DFT results

15R-ZnS, (0001) plane strained biaxially by -3% by Stillinger-Weber (force field) -> average volume per atom 19.3 Å3/atom; vs lab value: unstrained ZnS (15-layer polytype, R3m): volume = 19.85 Å³/atom (diffraction)